{"compound": "AlB3Sb4", "space_group": "P-43m", "system": "+2.25% shear strain between [001] and [110]", "method": "B3PW91", "remark": "doubtful: it includes the strain energy of another functional's geometry", "energy relative to the unstrained cell [meV/atom]": 2.542}
{"compound": "ordered LiCl0.8Br0.2", "space_group": "Immm, no. 71", "system": "pressure: 7.5 GPa", "method": "PBEsol", "volume [Å³/atom]": 14.5}
{"compound": "ScN", "space_group": "P63/mmc", "method": "WC", "energy relative to the rocksalt structure [meV/atom]": 350.4}
{"compound": "ordered LiTa0.5Nb0.5O3", "space_group": "Amm2, no. 38", "system": "-0.75% equibiaxial strain in (100)", "method": "PBE", "calculated band gap [eV]": 3.42}
{"compound": "MnTiZr", "space_group": "Imma, no. 74", "method": "PBE", "density of states within about 0.2 eV of the Fermi level [states/eV per atom]": 0.948}
{"compound": "Cu2IrAg", "space_group": "C2/m", "method": "PW91", "volume [Å³/atom]": 14.3}
{"compound": "Ba2PrSbO6", "space_group": "Fm-3m", "method": "PBEsol", "remark": "doubtful: the average over energy may be far from the value at the Fermi level itself, and can even change the other way", "density of states within about 0.2 eV of the Fermi level [states/eV per atom]": 0.574}
{"compound": "ZnInAlO4", "space_group": "Imma", "system": "+3.38% shear strain between [100] and [001]", "method": "r2SCAN", "energy relative to the unstrained cell [meV/atom]": 4.244, "shear stress [GPa]": 3.630}
{"compound": "GaS", "space_group": "P-6m2", "system": "+3% biaxial strain in the (0001) plane, other dimensions held", "method": "r2SCAN+D3(BJ)", "energy relative to the unstrained cell [meV/atom]": 17.49, "mean in-plane stress, positive in tension [GPa]": 4.135}
{"compound": "CsPbI2Br", "space_group": "Pmmm", "system": "started as Pmmm", "method": "revPBE+D3", "formation energy [eV/atom]": -1.43}
{"compound": "CdCl2", "space_group": "R-3m", "system": "-0.75% uniaxial strain along [1-100]", "method": "PET-OMat-S+D3(BJ) (machine-learned potential)", "energy relative to the unstrained cell [meV/atom]": 0.193, "uniaxial stress, positive in tension [GPa]": -0.326}
{"compound": "CuRh2", "space_group": "I4/mcm, no. 140", "method": "PBE", "lattice constant a [Å]": 6.030, "lattice constant c [Å]": 4.582, "density [g/cm³]": 10.74, "mean distance to the nearest neighbour [Å]": 2.451, "shortest distance from Cu to its first shell of neighbours [Å]": 2.291, "longest distance from Cu to its first shell of neighbours [Å]": 2.571}
{"compound": "ordered RbSrCl1.5I1.5", "space_group": "Pmmm, no. 47", "method": "LAK", "hole mass (harmonic mean over directions) [m_e]": 2.132}
{"compound": "NbLuO2Se2", "space_group": "P-4m2, no. 115", "method": "PBE", "remark": "doubtful: it includes the strain energy of another functional's geometry", "formation energy [eV/atom]": -1.29}
{"compound": "MgZnO2", "space_group": "C2/m", "system": "-1.2% uniaxial strain along [100]", "method": "PBEsol", "lattice constant a [Å]": 9.833, "lattice constant b [Å]": 3.007, "lattice constant c [Å]": 8.489, "density [g/cm³]": 5.329, "mean distance to the nearest neighbour [Å]": 2.104, "shortest distance from O to its first shell of neighbours [Å]": 2.094}
{"compound": "Ruddlesden-Popper TiSr2O4", "space_group": "I4/mmm, no. 139", "system": "+2% equibiaxial strain in (110)", "method": "PBE", "energy relative to the unstrained cell [meV/atom]": 7.961, "mean in-plane stress, positive in tension [GPa]": 4.610}
{"compound": "In2Si2O7", "space_group": "C2/m", "experiment": "volume 11.89 Å³/atom (300 K, diffraction)", "method": "PET-OMat-S (machine-learned potential)", "volume [Å³/atom]": 12.4}
{"compound": "Sn2Na", "space_group": "I4/mmm, no. 139", "method": "PBEsol", "density of states within about 0.2 eV of the Fermi level [states/eV per atom]": 0.471}
{"compound": "ilmenite-type ZnGeO3", "space_group": "R-3, no. 148", "method": "SevenNet-0 (machine-learned potential)", "energy relative to the R3c structure [meV/atom]": -72.26}
{"compound": "Na2LiSc3S6", "space_group": "P2/m", "method": "RPBE", "volume [Å³/atom]": 19.3}
{"compound": "Ni3Au2Cd3", "space_group": "Pmmm", "system": "-0.8% biaxial strain in the (001) plane", "method": "PBE", "lowest optical phonon at the zone centre (negative if imaginary) [cm⁻¹]": 55.65}
{"compound": "ordered CuIn0.5Ga0.5O2", "space_group": "P-3m1, no. 164", "method": "r2SCAN+D3(BJ)", "lowest optical phonon at the zone centre (negative if imaginary) [cm⁻¹]": 43.08}
{"compound": "ordered Y3Sc0.5In0.5N4", "space_group": "R-3m, no. 166", "method": "PBEsol", "calculated smallest direct gap [eV]": 0.832}
{"compound": "MgHf", "space_group": "Cmcm, no. 63", "method": "r2SCAN", "volume [Å³/atom]": 22.0}
{"compound": "Co3Ba4F14", "space_group": "P-62m, no. 189", "method": "r2SCAN", "net magnetic moment [μB/atom]": 0.14}
{"compound": "Al4Ni4CoMn", "space_group": "P4mm, no. 99", "system": "+3% biaxial strain in (001), no Poisson relaxation", "method": "LDA", "density of states within about 0.2 eV of the Fermi level [states/eV per atom]": 0.543, "spin polarisation near the Fermi level [%]": 1.42, "largest spin moment on one atom [μB]": 3.212}
{"compound": "Co3IrGeSi3", "space_group": "R3, no. 146", "method": "PBE", "formation energy [eV/atom]": -0.48}
{"compound": "SnMgGe2O4", "space_group": "Cm, no. 8", "method": "LDA", "mean electron effective mass [m_e]": 0.41}
{"compound": "ordered Mg0.5Cd0.5S", "space_group": "P3m1, no. 156", "method": "vdW-DF", "calculated band gap [eV]": 1.99}
{"compound": "NbZrHf2O8", "space_group": "Pmm2, no. 25", "system": "-1% strain applied along the [100] axis", "method": "PBEsol", "longest distance from Zr to its first shell of neighbours [Å]": 2.076, "mean transverse strain [%]": 0.341}
{"compound": "ZrPbO3", "space_group": "Pm-3m, no. 221", "system": "at the lattice parameters of PbTiO3", "method": "r2SCAN", "calculated band gap [eV]": 2.91}
{"compound": "MoTiCN", "space_group": "P3m1, no. 156", "system": "+0.5% strain applied along the [1-100] axis", "method": "PBE", "mean transverse strain [%]": -0.098}